DFT results

At the GGA-PBEsol level, Ga3Al4P7 (space group R3m) (R3m order with 14% unlike pairs) shows a formation energy from the elements of -0.51 eV atom⁻¹.

At the rev-vdW-DF2 level, Hf₂SnGeO₈ (space group Cmmm) (+1.5% biaxial strain in the (010) plane) shows a hole effective mass m_h* harmonically averaged over directions of 1.800 mₑ.

According to GGA-PBE, V₂Co₂₁C₆ (space group Fm-3m) has a magnetization M of 0.59 μB/atom.

According to HSEsol, Sc₂InAl₃Cd₃O₁₂ (space group Cm) has a calculated minimum direct band gap of 3.361 eV.

At the GGA-PBE level, CuIn₂SnO₆ (space group P-6m2) shows a mean atomic volume of 13.0 Å^3/atom.

According to LDA, Mg₂HfSiO₆ (space group R3) (remark: doubtful: it includes the strain energy of another functional's geometry) has a formation energy from the elements of -3.25 eV atom⁻¹.

According to GGA-PBE, Na₂TiWO₆ (space group R3) (-1.5% uniaxial strain along [11-20]) has a calculated minimum direct band gap of 2.098 eV.

At the r²SCAN level, Pb₂HfTiO₆ (space group P4/mmm) (at 5 GPa) shows a mean atomic volume of 12.7 Å^3/atom.

According to GGA-PBE, PtCo₂NiSi₄ (space group Pm) has a mean atomic volume of 12.8 Å^3/atom.

At the GGA-PBE level, ZrOSe (space group F-43m) shows a calculated minimum direct band gap of 1.254 eV.

At the revPBE+D3(BJ) level, SnGe3 (space group P3m1) shows a formation energy from the elements of 0.05 eV atom⁻¹.

When CoB (Pnma) is measured, the volume is 7.86 Å³/atom (diffraction). At the LDA level, CoB (space group Pnma) shows a mean atomic volume of 7.4 Å^3/atom.

According to GGA-PBEsol, Cu2InAl3 (space group Fmm2) (+0.75% shear strain between [001] and [010]) has an average DOS within approximately ±0.2 eV of the Fermi level of 0.349 states/eV per atom, an elastic strain energy of 0.154 meV per atom and a shearing stress of 0.391 GPa.

According to GGA-PBE, YScInN₃ (space group P3m1) has a polycrystalline shear modulus in the Voigt-Reuss-Hill approximation of 95.89 GPa, a VRH Young's modulus of 242.1 GPa, a stiffness matrix element C11 of 328.2 GPa, a stiffness matrix element C12 of 102.7 GPa and a stiffness matrix element C13 of 85.03 GPa.

At the LDA level, CdSnI4 (space group C2/m) (remark: without LO-TO splitting) shows a maximum zone-center phonon frequency (no LO-TO splitting) of 146 cm⁻¹.

According to GGA-PBEsol, Fe6CoPd (space group Amm2) (on the lattice of Fe6CoNi) has a magnetization M of 2.18 μB/atom.